Simulation summary

orthorhombic magnesium copper phosphide MgCuP [Pnma]
functional: LDA
computed energy gap: 0.0 eV

SrPtAs [P63/mmc], (11-20) surface, 4.2 Å film
functional: RPBE
computed energy gap: 0.0 eV
experimental value: bulk SrPtAs (P63/mmc): band gap = 0 eV (a metal, no gap)

tetragonal GeSi2N4 [I-42d]
functional: GFN1-xTB (tight binding)
computed energy gap: 3.5 eV

hexagonal VSSe [P63mc], isolated sheet, 4 layers thick
functional: PBE+D3(BJ)
computed energy gap: 0.0 eV